{"compound": "ThBaF₆", "space_group": "Fm3̄m", "method": "r2SCAN", "static dielectric constant ε_0": 5.1}
{"compound": "In₂Ag₂SeS₃", "space_group": "C2", "system": "+0.5% biaxial strain in the (001) plane", "method": "HSE12", "remark": "without LO-TO splitting", "ω_max(Γ) [cm-1]": 328}
{"compound": "iridium pernitride", "space_group": "P2₁/c", "system": "+1.2% biaxial strain in the (010) plane", "method": "r2SCAN+D3(BJ)-ATM", "theoretical minimum direct energy gap [eV]": 1.027}
{"compound": "InAuAg₂", "space_group": "F4̄3m", "method": "LAK", "average DOS within approximately ±0.2 eV of the Fermi level [states/eV per atom]": 0.254}
{"compound": "Ga4PAsSb2", "space_group": "P3m1", "method": "HSE06", "formation enthalpy [eV per atom]": -0.29}
{"compound": "CaMg2S3", "space_group": "Immm", "method": "PBEsol", "polycrystalline transverse sound velocity [km s⁻¹]": 4.161, "Debye temperature from elastic constants [K]": 513.6}
{"compound": "Ga₂RhMg₃", "space_group": "Immm", "system": "+1% uniaxial strain along [100]", "method": "r2SCAN", "average DOS within approximately ±0.2 eV of the Fermi level [states/eV per atom]": 0.428}
{"compound": "PdNbTa", "space_group": "P4/nmm", "method": "r2SCAN+SOC", "volume per atom [Å³/atom]": 16.9}
{"compound": "manganese disulfide", "space_group": "P3̄m1", "method": "LDA", "remark": "doubtful; without LO-TO splitting", "ω_max(Γ) [cm-1]": 359, "expt.": "MnS2 (pyrite, Pa-3): highest zone-centre phonon = 480 cm⁻¹ (powder, Raman scattering in diamond anvil cell)"}
{"compound": "PbSnSi₆", "space_group": "P4̄2m", "method": "r2SCAN", "bulk modulus K [GPa]": 74}
{"compound": "wurtzite magnesium selenide", "system": "+1.2% biaxial strain in the (11-20) plane", "method": "PBEsol", "energy difference ΔE with respect to the unstrained lattice [meV atom⁻¹]": 1.462, "mean in-plane stress (negative in compression) [GPa]": 0.786}
{"compound": "InGa2AlO6", "space_group": "R-3", "system": "-0.75% biaxial strain in the (0001) plane", "method": "PBEsol", "energy difference ΔE with respect to the unstrained lattice [meV atom⁻¹]": 1.794, "mean in-plane stress (negative in compression) [GPa]": -3.669}
{"compound": "Al₂InScO₆", "space_group": "P3̄m1", "method": "PBEsol", "remark": "without LO-TO splitting", "ω_max(Γ) [cm-1]": 773}
{"compound": "HgZr₂I₂Br₂", "space_group": "C2/m", "method": "r2SCAN+rVV10", "electron band mass [m₀]": 0.94}
{"compound": "MgSr₂I₆", "space_group": "C2/m", "method": "r2SCAN+rVV10", "formation enthalpy [eV per atom]": -1.94}
{"compound": "LaNiO3", "space_group": "R-3c", "method": "HSE06", "average DOS within approximately ±0.4 eV of the Fermi level [states/eV per atom]": 0.091, "spin polarization P close to the Fermi level [%]": 100, "highest spin magnetic moment among all atomic sites [μB]": 1.211}